First-principles data

Formula; Symmetry; Theory; Cell volume per atom [Å^3/atom]; lab value
AlB2-type LuB₂; P6/mmm, hexagonal; revPBE; 11.3; volume = 11.26 Å³/atom (diffraction)
willemite (Zn₂SiO₄); -; PET-OMat (a learned potential that was trained on PBE), at its own relaxed structure and not DFT's; 12.9; volume = 12.46 Å³/atom (diffraction)
Ta; Im3̄m, cubic; optB86b-vdW; 17.9; volume = 18.01 Å³/atom (diffraction)
B1 LaSb; -; HSEsol; 33.9; volume = 33.93 Å³/atom (diffraction)